thallium gallium diselenide (I4/mcm), (100) face, 15.6 Å film
functional: GGA-PBE
electron affinity: 4.90 eV

Si3GeSn2 (Imm2), (100) face, 6.1 Å film, hydrogen-capped
functional: GGA-PBE
electron affinity: 3.43 eV

CsYCdTe2Se (Cmcm)
functional: PET-OMat-S+D3(BJ) (machine-learned potential)
energy of formation: -1.18 eV/atom

B2 AuZn (Pm-3m)
functional: revPBE
density of states within about 0.4 eV of the Fermi level: 0.233 states/eV per atom

AgIn (P-6m2), (11-20) surface, 7.9 Å film
functional: PET-MAD-S 1.6 (machine-learned potential)
surface energy: 0.54 J/m2

Sn4SiCGe4 (Imm2)
functional: GGA-PBEsol
density: 5.614 g/cm³
mean distance to the nearest neighbour: 2.403 Å
lattice constant a: 3.999 Å
lattice constant b: 20.77 Å
lattice constant c: 5.739 Å
mean distance from Si to its nearest neighbour: 2.179 Å

MgZn3O4 (Amm2), (010) face, 7.8 Å film
functional: GGA-PBEsol
remark: doubtful: the cell's symmetry or starting geometry may have kept it from a lower structure
ionization energy: 5.93 eV

tellurium-I, (10-11) face, 14.8 Å film
functional: r²SCAN
computed band gap: 0.00 eV
observed: bulk Te (P3121): band gap 0.33 eV